Calculated properties

formula  space group  system  method  remark  result  experiment
Co-Cu-Al compound CoCu2Al  No. 12  (010) slab, 6.7 Å thick film  PBEsol  -  density of states within about 0.2 eV of the Fermi energy 0.766 states/eV per atom; spin polarization ratio near the Fermi energy -30.14 %; largest on-site spin moment 1.350 μB  -
Cs1 Mo1 O6 Te1  No. 149  (11-20) slab, 5.4 Å thick film  HSE06  doubtful: the cells may differ in a second way, such as a distortion that only some of them made, so their differences needn't come from the stated change  calculated VBM–CBM gap 0.8 eV  -
V-Co-Pd compound V2CoPd  No. 123  (110) slab, 7.4 Å thick film  r²SCAN+rVV10  -  density of states within about 0.2 eV of the Fermi energy 1.021 states/eV per atom  -
K2CuO2  I4/mmm  -  r2SCAN  -  magnetic moment 0.2 μB/atom  -
Ta3Nb4CN6  P3m1  -  PET-OMat-S (machine-learned potential)  -  elastic stiffness constant C44 180.6 GPa; VRH Poisson's ratio 0.236  -
Li3Ag2Cu  Amm2  -  HSE06  -  formation energy -0.1 eV/atom  -
RuB  P-6m2  (11-20) surface, 7.1 Å film  PBEsol  -  calculated VBM–CBM gap 0.0 eV  -
Al5 Li1 S4 Se4  No. 111  -  SCAN+rVV10  doubtful: it includes the strain energy of another functional's geometry  formation energy -1.2 eV/atom  -
Mg4HfZr3Rh4Ga4  P-43m  -  HSE06  -  density of states within about 0.4 eV of the Fermi energy 0.356 states/eV per atom  -
C2 Hf2 O1 S1 Zr2  No. 10  -  SevenNet-l3i5 (machine-learned potential)  -  volume per atom 14 Å3/atom  -
ZrPtSi2  Cmcm  -  MACE-MPA-0 (machine-learned potential)  without LO-TO splitting  highest Γ-point phonon frequency 432 1/cm  -
platinum copper arsenide (Pt6Cu5As)  No. 71  neutral platinum vacancy (next to 1 As, 7 Cu and 4 Pt), supercell size: 36 atoms, reference: pure elements  LDA  doubtful: it includes the strain energy of another functional's geometry  defect formation enthalpy ΔHf 2.0 eV  -
gallium aluminum phosphide (GaAl2P3)  No. 186  neutral phosphorus vacancy (next to 4 Al), 36-atom simulation cell  r2SCAN  -  average outward breathing displacement of the defect's nearest neighbours -0.214 Å; largest host-atom relaxation distance 0.332 Å  -
strontium fluoroberyllate  No. 14  copper replacing beryllium, substituted fraction x = 1/8  r²SCAN+D3(BJ)-ATM  doubtful  calculated largest energy gap near the Fermi level 4.138 eV  -
Bi1 S2 Sc4 Te1  No. 47  -  HSE06  doubtful: it includes the strain energy of another functional's geometry  formation energy -1.3 eV/atom  -
H1 N1 Sr1  No. 63  -  TM  -  formation energy -0.7 eV/atom  -
manganese palladium oxide (MnPd2O6)  No. 162  -  rev-vdW-DF2  -  B0 70 GPa  -
Cl1 Rh1 Te1  No. 12  freestanding sheet, 3L  HSE06+D3(BJ)  -  calculated direct band gap 1.846 eV; hole effective mass mh* harmonically averaged over directions 2.006 mₑ  bulk Cl1 Rh1 Te1 (C2/m): band gap = 0.7 eV (295 K, transmission EELS excitation onset)
Y5Ge3  P63/mcm  Ag substituting for Ge, 1 in 12  vdW-DF2  doubtful: it includes the strain energy of another functional's geometry  substitution energy E_sub 1.7 eV  -
Se1 Te1 Zr1  No. 12  -  r²SCAN+D3(BJ)  -  density of states within about 0.2 eV of the Fermi energy 0.078 states/eV per atom  -
lithium magnesium oxide (Li3MgO)  No. 166  -  r2SCAN  -  density of states within about 0.4 eV of the Fermi energy 0.394 states/eV per atom  -
Ge2 Sc2 Te5  No. 8  (010) slab, 11.7 Å thick film  r2SCAN  -  conduction band minimum below the vacuum level 3.8 eV  -
Pt-Ni-Al compound Pt2NiAl4  No. 166  (10-10) slab, 6.0 Å thick film  PBEsol  -  surface energy per unit area 1.8 J m⁻²  -
Mn2IrPtSn2  P-4m2  -  r²SCAN+rVV10  -  density of states within about 0.4 eV of the Fermi energy 0.609 states/eV per atom; spin polarization ratio near the Fermi energy -25.08 %; largest on-site spin moment 4.020 μB  MnPt0.5Ir0.5Sn (alloy, cubic half-Heusler, F-43m): ordered moment = 3.17 μB (for Mn, 2 K, powder neutron diffraction)